| Compound | Symmetry | System | measured | Method | Remark | Result |
|---|---|---|---|---|---|---|
| HfZr3Cu2 | P2/m | +1.5% shear strain between [001] and [010] | - | PET-OMat-S (machine-learned potential) | - | elastic strain energy 0.721 meV atom⁻¹; shearing stress 0.793 GPa |
| BiSbSe2Te | R3m | - | - | PET-OMAD-S+D3(BJ) (machine-learned potential) | - | min. optical phonon freq. at Γ (imag. as negative) 53.26 cm-1 |
| alpha-HFeO2 | - | +1.5% uniaxial strain along [100] | - | DFT (PBE) | - | magnetic moment 0.0 μB per atom |
| Ba2LaNbO6 | C2/m | - | volume = 16.10 Å³/atom (diffraction) | vdW-DF-cx | - | cell volume per atom 16 Å^3/atom |
| α-Ga2O3 | R-3c | - | band gap = 5.1 eV (α, corundum) | DFT-LDA | - | calculated band-gap energy 2.2 eV |
| Ba2FeNbO6 | P4/mmm | - | - | vdW-DF-C09 | - | DOS within ~0.2 eV of E_F 0.256 states/eV per atom; spin polarization around the Fermi energy -44.47 %; maximum local spin moment 3.288 μ_B |
| Sr2ZnN2 | I4/mmm | +2% biaxial strain in the (100) plane, other dimensions held | - | DFT (PBEsol) | doubtful | orientationally averaged electronic relative permittivity ε_r,∞ 6.387; directionally averaged long-wavelength refractive index 2.527 |
| VNbC2 | R-3m | - | - | SevenNet-l3i5 (machine-learned potential) | - | formation enthalpy -0.5 eV per atom |
| BaSi6N8 | Imm2 | +5.4% shear strain between [001] and [010] | - | MACE-MPA-0 (machine-learned potential) | - | elastic strain energy 8.245 meV atom⁻¹; shearing stress 3.978 GPa |
| GaAlN2 | P4/mmm | -0.8% biaxial strain in the (001) plane | - | revPBE | - | calculated band-gap energy 1.3 eV |
| Au3AsS3 | R3c | - | - | SevenNet-0 (machine-learned potential) | - | C11 20.40 GPa; C12 9.50 GPa; C13 11.30 GPa; C33 7.06 GPa; C44 3.20 GPa |
| Sn6PbSi3 | Cm | -4.5% uniaxial strain along [100] | - | SevenNet-l3i5 (machine-learned potential) | - | elastic strain energy 9.305 meV atom⁻¹; uniaxial stress (+ tensile, − compressive) -2.012 GPa |
| Cd4SSe3 | P3m1 | - | - | PBE0@PBE | - | calculated band-gap energy 2.2 eV |
| IrCo3Si4 | R3 | +4.5% shear strain between [0001] and [1-100] | - | GFN1-xTB (tight binding) | - | elastic strain energy 5.344 meV atom⁻¹; shearing stress 3.095 GPa |
| CuBiTe2 | P3m1 | - | - | PET-OMat-S (machine-learned potential) | - | C11 40.91 GPa; C12 24.33 GPa; C13 31.76 GPa; C33 67.02 GPa; C44 -13.08 GPa |
| GaVC2 | P3m1 | +1.5% uniaxial strain along [0001] | - | DFT (PBEsol) | - | average Poisson strain -0.280 % |
| LiZn2 | P63/mmc | - | - | PET-OMat-S (machine-learned potential) | - | formation enthalpy -0.2 eV per atom |
| Sb2Te3 | Pnma | +3% biaxial strain in the (100) plane | unstrained Sb2Te3 (R-3m): hole mass = 0.34 m_e (300 K) | PBE+D3(BJ) | doubtful | harmonic mean of the directional hole effective masses 0.270 m0 |
| W | Im-3m | - | bulk modulus = 323.2 GPa (bcc) | DFT (PBE) | - | K_0 304 GPa |
| NbVW2 | P2/m | +2.4% uniaxial strain along [010] | - | SevenNet-l3i5 (machine-learned potential) | - | elastic strain energy 4.082 meV atom⁻¹; uniaxial stress (+ tensile, − compressive) 3.520 GPa |
| Pb2SnSeTe2 | Imm2 | -1.6% biaxial strain in the (010) plane | - | DFT (PBEsol) | - | elastic strain energy 7.181 meV atom⁻¹; average in-plane stress (tensile positive) -2.411 GPa |
| Cs2TiCl6 | Fm-3m | at 3 GPa | Cs2TiCl6 (Fm-3m): optical gap = 2.54 eV (film, optical absorption onset) | PBE0 | - | calculated band-gap energy 4.3 eV |
| B2NP | P-6m2 | - | - | rev-vdW-DF2 | without LO-TO splitting | top zone-centre optical mode 1324 cm-1 |
| TaPI | P-6m2 | +1.5% shear strain between [11-20] and [1-100] | - | optB88-vdW | - | DOS within ~0.4 eV of E_F 0.582 states/eV per atom |
| PdCd3 | Pm-3m | -1.5% uniaxial strain along [001] | - | DFT (PBEsol) | without LO-TO splitting | top zone-centre optical mode 161 cm-1 |
| MoSeTe | P-6m2 | +4.5% shear strain between [11-20] and [0001] | - | rVV10 | - | average nearest-neighbor distance 2.667 Å; smallest first-neighbour distance of molybdenum 2.594 Å; maximum first-shell Mo–neighbour separation r_max 2.746 Å |
| CoGa3 | P42/mnm | - | formation enthalpy = -117.6 kJ/mol, or -0.3047 eV/atom (powder, 298 K, direct synthesis calorimetry) | DFT (PBEsol) | - | formation enthalpy -0.3 eV per atom |
| W2MoIrO8 | Cmm2 | - | - | r2SCAN meta-GGA | - | DOS within ~0.4 eV of E_F 0.514 states/eV per atom |
| Cd2STe | P3m1 | +1.5% biaxial strain in the (0001) plane | - | DFT (PBEsol) | - | cell volume per atom 30 Å^3/atom |
| WSTe | - | two-dimensional (2D) nanosheet, +0.5% biaxial strain in its plane | - | Stillinger-Weber (force field) | without LO-TO splitting | top zone-centre optical mode 484 cm-1 |
| SnGe | Imm2 | +2.4% uniaxial strain along [010] | - | GFN1-xTB (tight binding) | - | elastic strain energy 2.812 meV atom⁻¹; uniaxial stress (+ tensile, − compressive) 1.352 GPa |
| AgO4I | I-42m | +1.6% biaxial strain in the (001) plane | - | PBE+D3 | doubtful: the gap is so narrow that the bands may be crossed or inverted | calculated direct gap E_g,dir 0.797 eV |